| compound | space group | case | method | result | experiment |
|---|---|---|---|---|---|
| Na3Fe(CO3)(PO4) | P21/m | - | r2SCAN+U | shear modulus 19 GPa; E-modulus 52 GPa | - |
| tetragonal BaGe2P2 | P42mc | - | r2SCAN meta-GGA | formation energy -0.63 eV/atom | - |
| tetragonal Fe5Ni3 | P4/mmm | - | r2SCAN meta-GGA | formation energy -0.06 eV/atom | - |
| trigonal Cd2Cl6Sr | P-31m | - | r2SCAN+rVV10 | mean atomic volume 27.0 Å3/atom | - |
| orthorhombic As2CaPd5 | Immm | - | r2SCAN meta-GGA | formation energy -0.61 eV/atom | - |
| orthorhombic HfNiZr2 | Cmcm | - | PBEsol+DMFT at 600 K with a fixed double counting, paramagnetic | energy gap from paramagnetic DMFT 0.0 eV; correlation-induced mass enhancement calculated with DMFT 1.02; γ per formula unit (DMFT) 11.4 mJ/(mol K²); largest instantaneous local magnetic moment along one axis from DMFT 1.05 Bohr magnetons; maximum single-axis long-lived local moment of the paramagnetic phase from DMFT 0.02 Bohr magnetons | - |
| SrBe3O4 | P-62c | - | HSE06 hybrid DFT | calculated energy gap 5.73 eV | - |
| T2-Al2C2Mg | P-3m1 | - | G0W0@r2SCAN | calculated direct–fundamental quasiparticle gap difference (G₀W₀, electron–hole interaction neglected) 1.31 eV | - |
| Ni6AlGe | P4/mmm | - | r2SCAN meta-GGA | crystal density 8.54 g/cm3; E_compound − E_competing phases -1 meV atom⁻¹; atomisation energy per atom 4.74 eV/atom; DOS at the Fermi level 0.64 per eV per atom | - |
| monoclinic Bi2F7Tl | P21/c | - | r2SCAN+rVV10 | bulk modulus B 30 GPa | - |
| double perovskite tricalcium tellurate | - | (001) surface plane | r2SCAN+rVV10 | surface energy 1.46 J/m2 | - |
| 1T-ZrS2 | P-3m1 | (0001) surface | r2SCAN meta-GGA | ionization potential (IP) 6.79 eV | ZrS2 (P-3m1): ionisation energy 6.9 eV (single crystal, (001) face, photoemission threshold) |